Fe3PbSn2 (P6/mmm) by PBEsol (remark: not the ground state) -> bulk modulus 108 GPa
Ga2MnNi3 (P-3m1), -0.75% biaxial strain in the (0001) plane by r2SCAN+rVV10 -> density of states within about 0.2 eV of the Fermi level 0.584 states/eV per atom, spin polarisation near the Fermi level -29.15 %, largest spin moment on one atom 3.750 μB, energy relative to the unstrained cell 1.561 meV/atom, mean in-plane stress, positive in tension -2.871 GPa
SSe3Zn4 (Cm), -1% biaxial strain in the (001) plane by PBEsol -> volume 21.3 Å³ per atom
Ga3BiSe4Te2 (Cm) by r2SCAN+rVV10 (remark: without LO-TO splitting) -> highest zone-center phonon 289 cm⁻¹
CGe5Si2 (Cmm2) by GFN1-xTB (tight binding) -> lowest optical phonon at the zone centre (negative if imaginary) 54.67 cm⁻¹
ε-iron monosilicide, +3% biaxial strain in the (001) plane by HSE06 -> computed smallest direct gap 1.476 eV, energy relative to the unstrained cell 28.73 meV/atom, mean in-plane stress, positive in tension 13.96 GPa; vs experiment: unstrained FeSi (cubic FeSi (B20), P213): smallest direct gap 0.07 eV (single crystal, 7 K, spectroscopic ellipsometry)
AgLi2Zn (P4/mmm), at 6 GPa by HSE06 -> computed band gap 0.00 eV
AsB3N2 (R32) by GFN1-xTB (tight binding) (remark: doubtful: it relaxed to a cell whose proportions differ from the given one's by over 8%) -> electron effective mass 1.04 electron masses